We ran LDA on HfTiZnIn (P4mm) (-1.2% isotropic strain within the (001) plane) and found that its volume is 17 Å3/atom.
We ran r²SCAN+SOC on TaPt5 (P2/m) and found that its near-Fermi-level density of states (DOS, window half-width ≈ 0.4 eV) is 0.662 states/eV per atom.
We ran HSE06 on Ba2CaRuO6 (I4/m) (remark: not the ground state) and found that its highest spin magnetic moment among all atomic sites is 1.163 Bohr magnetons.
When Sn2Zn2SSe3 (R3m) is calculated with HISS+SOC, the volume is 29 Å3/atom.
We ran GAM on Zr2ReRh (P4/mmm) (at the lattice parameters of Zr2FeRh) and found that its theoretical band-gap energy is 0.0 eV.
We ran MS1 on Fe6Ni3Si2Ge (Imm2) (remark: doubtful: it includes the strain energy of another functional's geometry) and found that its formation energy per atom is -0.3 eV per atom.
We ran WC on Pb2SnSTe2 (P3m1) (+1.6% isotropic strain within the (0001) plane) and found that its theoretical minimum vertical band gap is 0.401 eV.
We ran r2SCAN on KLaS2 (R-3m) (uniaxial [1-100] strain of -3%) and found that its unit-cell edge length a is 4.204 angstrom, its lattice parameter c is 22.15 angstrom, its crystallographic density Dx is 3.492 g/cm3, its mean distance to the closest neighbouring atom is 2.973 angstrom, its d_min(S–first shell) is 2.887 angstrom and its longest S bond length in the first coordination shell is 3.257 angstrom. As measured, unstrained KLaS2 (R-3m) has a = 4.265, c = 21.929 Å (300 K, diffraction).